Calculated properties

Formula, Symmetry, Case, Functional, Result, lab value
AlIn2N3, "I-4m2, tetragonal", -, HSE06@PBE, calculated smallest direct gap 1.349 eV, -
ordered Ga0.5Al0.5N, "C2/m, monoclinic", -, r2SCAN, lowest optical phonon at the zone centre (negative if imaginary) 160.6 cm⁻¹; mean electronic relative permittivity 5.868; long-wavelength refractive index (mean over directions) 2.422, "Ga0.5Al0.5N (alloy, P63mc): electronic permittivity 4.4 (film, in the basal plane, infrared ellipsometry)"
S3Si2Te3Zn2, "C2/m, monoclinic", "+4.5% shear, axes [001] and [010]", PBE, mean distance to the nearest neighbour 2.427 Å; shortest distance from S to its first shell of neighbours 2.203 Å; longest distance from S to its first shell of neighbours 2.722 Å, -
SrCd4La, F-43m, -, PBEsol, density of states within about 0.2 eV of the Fermi level 0.551 states/eV per atom, -
ordered Sn0.25Si0.75O2, "Fmm2, orthorhombic", pressurized to 1 GPa, SevenNet-l3i5 (machine-learned potential), volume 20.1 Å³/atom, -
GaAl2N3, P63mc, -, LDA, volume 10.6 Å³/atom, -
N2PV6, "P312, trigonal", -, LDA, volume 11.3 Å³/atom, -
Ru7Si4, "P-6m2, hexagonal", -, MACE-MPA-0 (machine-learned potential), elastic constant C44 54.74 GPa; Poisson's ratio (Hill average) 0.406; longitudinal speed of sound in a polycrystal 6.031 km/s; transverse speed of sound in a polycrystal 2.400 km/s; elastic Debye temperature 335.2 K, -
Sn2GeSiO8, I-4, -0.75% biaxial strain in the (100) plane, PBEsol, mean electron effective mass 0.21 m_e, -
CaMn2O5Sr, "Pmmm, orthorhombic", -, PBEsol, density of states within about 0.2 eV of the Fermi level 0.122 states/eV per atom; spin polarisation near the Fermi level 39.25 %, -
AlBaSi, "P-6m2, hexagonal", -1.5% biaxial (0001) strain at constant perpendicular cell length, r2SCAN, "density of states within about 0.2 eV of the Fermi level 0.465 states/eV per atom; mean Fermi velocity 4.871 10⁵ m/s; energy relative to the unstrained cell 6.515 meV/atom; mean in-plane stress, positive in tension -2.505 GPa", -
Ge6PbSn, "Pm, monoclinic", -, MACE-MPA-0 (machine-learned potential), volume 26.9 Å³/atom, -
ordered Cd0.2Zn0.8O, "I-4m2, tetragonal", -, PET-OMat-S (machine-learned potential), volume 13.2 Å³/atom, -
GeSc4SnTe8, "C222, orthorhombic", +2% (001) biaxial strain, PET-OMAD-S (machine-learned potential), "energy relative to the unstrained cell 6.152 meV/atom; mean in-plane stress, positive in tension 1.626 GPa", -
AlGaIn2O6, "R3, rhombohedral", -, PBE+D3, mean electron effective mass 0.21 m_e, -
wolframite InO4Ta, "P2/c, monoclinic", -, PBEsol, volume 12.1 Å³/atom, volume 11.98 Å³/atom (diffraction)